Crystal, Symmetry, Case, experiment, Theory, Remark, Result
half-Heusler NbCoSb, -, "+2.4% biaxial strain in (001), no Poisson relaxation", -, DFT (LDA), -, calculated E_gap 0.00 eV
WGeSi, Amm2, "+2% uniaxial strain along [010], other dimensions held", -, DFT-r2SCAN, doubtful, DOS near E_F (about ±0.4 eV) 0.146 states/eV per atom
monoclinic Sr2HfSnO6, C2/m, -, -, MS2, -, heat of formation -3.03 eV per atom
tetragonal ordered Ba0.5Sr0.5TiO3, P4/mmm, -, "Ba0.5Sr0.5TiO3 (alloy, Pm-3m): smallest direct gap = 3.96 eV (film, optical transmittance)", DFT (LDA), -, calculated min. direct gap 1.761 eV
monoclinic NbTiV2O8, Pm, -, -, MACE-MPA-0 (machine-learned potential), -, volume 11.2 Å³ per atom
trigonal ordered ZrS0.5Se1.5, P3m1, -, -, MACE-MPA-0+D3(BJ) (machine-learned potential), without LO-TO splitting, ω_max(Γ) 302 cm-1
Ge4TiSnO8, P2/m, -, -, DFT-PBE, -, heat of formation -1.55 eV per atom
tetragonal MoCu, P4/nmm, -, -, DFT-PBEsol, -, heat of formation 0.25 eV per atom
cubic Fe7Ni, Im-3m, +1.5% [110] uniaxial strain, -, DFT-PBE, -, volume 11.6 Å³ per atom
tetragonal ordered Si0.5Ge0.25Sn0.25, P-4m2, -, -, mBJ, -, calculated min. direct gap 0.895 eV
LaRu4P12, Im-3, "-1.5% biaxial strain in the (001) plane, other dimensions held", -, PET-MAD-S 1.6 (machine-learned potential), -, strain energy E_s 7.292 meV atom⁻¹; average of the two in-plane principal stresses (tension taken as positive) -5.195 GPa
B7N2P3As2, Imm2, -, -, PET-OMat-S (machine-learned potential), -, K_0 170 GPa
orthorhombic AlB7N8, Pmm2, at 3 GPa, -, DFT (LDA), -, calculated E_gap 1.65 eV
CaHg2Sb2, I4/mmm, at 4 GPa, -, revPBE, -, DOS near E_F (about ±0.2 eV) 0.457 states/eV per atom
β-InSe, P63/mmc, "+1.6% biaxial strain in the (0001) plane, other dimensions held", -, DFT (LDA), -, strain energy E_s 4.066 meV atom⁻¹; average of the two in-plane principal stresses (tension taken as positive) 1.369 GPa
defect chalcopyrite HgGa2Se4, I-4, "(110) biaxial strain, ε = -2%", "unstrained HgGa2Se4 (thiogallate, I-4): smallest direct gap = 1.95 eV (300 K, optical)", HSE06@PBE, -, calculated min. direct gap 1.715 eV